First-principles data

| formula | space group | case | method | result | measured |
|---|---|---|---|---|---|
| RbBC8 | P-62m | - | DFT-r2SCAN | calculated density 2.26 g cm⁻³; E_hull (compound itself excluded from the hull) 20 meV atom⁻¹; cohesive energy per atom 6.88 eV atom⁻¹ | - |
| MnInO5As | P-1 | - | r2SCAN+U+rVV10 | calculated density 5.32 g cm⁻³; E_hull (compound itself excluded from the hull) 21 meV atom⁻¹ | - |
| TaSi | C2/m | - | DFT-r2SCAN | calculated density 11.27 g cm⁻³; E_hull (compound itself excluded from the hull) 129 meV atom⁻¹; cohesive energy per atom 6.76 eV atom⁻¹; total DOS at the Fermi energy 0.26 per eV per atom | - |
| VMnO3-II | - | - | DFT-r2SCAN | calculated density 5.21 g cm⁻³; cohesive energy per atom 5.64 eV atom⁻¹; total DOS at the Fermi energy 0.26 per eV per atom | - |
| Fe2PdSi2 (iron palladium silicide) | I4/mmm | spin-restricted | DFT-r2SCAN | calculated density 7.06 g cm⁻³; cohesive energy per atom 4.39 eV atom⁻¹; total DOS at the Fermi energy 1.227 per eV per atom | - |
| GeSb4Se4 | P3m1 | - | r2SCAN+D4 | calculated density 5.79 g cm⁻³; E_hull (compound itself excluded from the hull) 35 meV atom⁻¹ | - |
| NbMoAs2 (niobium molybdenum arsenide) | P21/m | - | DFT-r2SCAN | calculated density 8.19 g cm⁻³; E_hull (compound itself excluded from the hull) 64 meV atom⁻¹; cohesive energy per atom 4.94 eV atom⁻¹; total DOS at the Fermi energy 0.52 per eV per atom | - |
| ZrNiP | P-6m2 | - | r2SCAN+rVV10 | calculated density 6.85 g cm⁻³; cohesive energy per atom 6.08 eV atom⁻¹; total DOS at the Fermi energy 0.592 per eV per atom | - |
| AlSiCN | Pna21 | - | DFT-r2SCAN | calculated density 3.24 g cm⁻³; E_hull (compound itself excluded from the hull) 122 meV atom⁻¹; cohesive energy per atom 6.01 eV atom⁻¹ | - |
| LaRh4Si4 (lanthanum rhodium silicide) | I4/m | - | DFT-r2SCAN | calculated density 7.17 g cm⁻³; E_hull (compound itself excluded from the hull) 195 meV atom⁻¹; cohesive energy per atom 5.74 eV atom⁻¹; total DOS at the Fermi energy 0.50 per eV per atom | - |
| RuInNiLaO6 | P-1 | - | r2SCAN+U | calculated density 7.16 g cm⁻³; E_hull (compound itself excluded from the hull) 47 meV atom⁻¹ | - |
| Ni3ZrO5 (nickel zirconium oxide) | P21/c | - | r2SCAN+U | calculated density 6.12 g cm⁻³; E_hull (compound itself excluded from the hull) 42 meV atom⁻¹ | - |
| Sc2O3 (scandium oxide) | R-3c | - | DFT-r2SCAN | calculated density 3.92 g cm⁻³; cohesive energy per atom 7.14 eV atom⁻¹ | Sc2O3 (Ia-3): cohesive energy 7.03 eV per atom (with the zero-point motion left in, extrapolated to 0 K, from enthalpies of formation and atomisation); Sc2O3 (body-centred cubic, Ia-3): density 3.864 g/cm³ |
| Mn-Fe-Ga compound MnFeGa2 | P-1 | - | DFT-r2SCAN | calculated density 7.29 g cm⁻³; E_hull (compound itself excluded from the hull) 68 meV atom⁻¹; cohesive energy per atom 3.51 eV atom⁻¹; total DOS at the Fermi energy 0.40 per eV per atom | - |
| CsCuFe2Se4 (cesium copper iron selenide) | Pma2 | - | DFT-r2SCAN | calculated density 4.35 g cm⁻³; E_hull (compound itself excluded from the hull) 20 meV atom⁻¹; cohesive energy per atom 3.67 eV atom⁻¹ | - |
| YBiCoO6 | P312 | - | r2SCAN+U+rVV10 | calculated density 6.73 g cm⁻³; E_hull (compound itself excluded from the hull) 108 meV atom⁻¹ | - |